orthorhombic CdMg2ZnS2Se2 [Cmm2, no. 35] by PBE+D3(BJ) (remark: doubtful: it includes the strain energy of another functional's geometry) → mixing enthalpy with respect to Cmm2 CdZn3S2Se2 and Cmm2 CdMg3S2Se2 5.419 meV atom⁻¹
InN, (110) slab, about 11 Å thick, with B for the outermost In by DFT-PBE → ionisation energy 5.97 eV
Bi4S3Te3 [C2/m], sheet, 2 layers by r2SCAN+rVV10 → ionisation energy 5.28 eV
trigonal Ga2AlSb3(11-20) surface [P3m1, no. 156], 8.8 Å film by HSE06@PBE → computed band gap 1.21 eV
GeSe, sheet by DFT (r2SCAN) → electron affinity χ 3.35 eV
tetragonal PbSn4Se5(110) surface [I4/mmm, no. 139], 6.0 Å film by DFT (r2SCAN) → surface energy σ 0.08 J/m^2
tetragonal TiPd2Zn(110) surface [P4/mmm, no. 123], 4.6 Å film by DFT-PBE (remark: doubtful: it includes the strain energy of another functional's geometry) → surface energy σ 1.34 J/m^2
hexagonal VMoN2(11-20) surface [P-6m2, no. 187], 4.2 Å film by DFT (r2SCAN) → density of states within about 0.2 eV of the Fermi energy 0.586 states/eV per atom
Mg3Zn5S8 [Pm] by hybrid DFT (HSE06) → computed max. energy gap near E_F 3.615 eV, computed electronic gap between occupied and empty levels 3.615 eV
hexagonal Rb3Bi(0001) surface [P63/mmc, no. 194], 5.8 Å film by DFT-PBE → surface energy σ 0.15 J/m^2
rhombohedral RuSi [R-3m, no. 166] by DFT-PBEsol → mass per unit volume 8.702 g/cc, mean nearest-neighbor separation 2.520 Å, average distance from Si to its 8 nearest neighbors 2.520 Å [observed: RuSi (cubic): density 8.246 g/cm³]
Cd3ZnSe2Te2 [Cm], (010) surface, 6.6 Å film by PW91 → ionisation energy 5.47 eV
Cd3F2Br4 [I4/mmm], (100) surface, 8.1 Å film by DFT-PBE → surface energy σ 0.06 J/m^2
CoB [Pnma] by vdW-DF-cx (remark: doubtful: it includes the strain energy of another functional's geometry) → E_f -0.48 eV/atom
tetragonal GaPO4 [I-4, no. 82] by DFT-PBEsol → V/N 15.1 Å³/atom [observed: GaPO4 (P3121): volume 12.60 Å³/atom (173 K, diffraction)]
monoclinic H4CdZnO4 [P2/m, no. 10], two-dimensional structure, 1 layer by MACE-MPA-0+D3(BJ) (machine-learned potential) → E_f -1.21 eV/atom
monoclinic Li4H8O4BrCl3 [Pm, no. 6] by HSE06@PBE → computed band gap 6.51 eV
bct In(100) surface, 8.4 Å film by DFT (LDA) (remark: doubtful: it includes the strain energy of another functional's geometry) → surface energy σ 0.52 J/m^2 [observed: In (I4/mmm): mean surface energy 0.674 J/m² (high temperature, near melting point)]
SiO2 [Pna21], (010) surface, 10.6 Å film by DFT-PBEsol → ionisation energy 8.01 eV [observed: SiO2 (amorphous): ionisation energy 9.4 eV]
monoclinic MoP2 [C2/m, no. 12] by MACE-MPA-0 (machine-learned potential) → E_f -0.47 eV/atom
hexagonal BiTeI [P63mc, no. 186], two-dimensional structure, 2 layers by PBEsol+D3 → CBM effective mass 0.29 m0
orthorhombic Fe2PtPd(110) surface [Pmmm, no. 47], 8.7 Å film by DFT-PBEsol → surface energy σ 2.07 J/m^2
alpha-PbO2-type GeO2(010) surface, 8.1 Å film by DFT-PBEsol → ionisation energy 7.77 eV
Th2S3-type Ti2O3(001) surface, 8.2 Å film by DFT-PBE → surface energy σ 1.68 J/m^2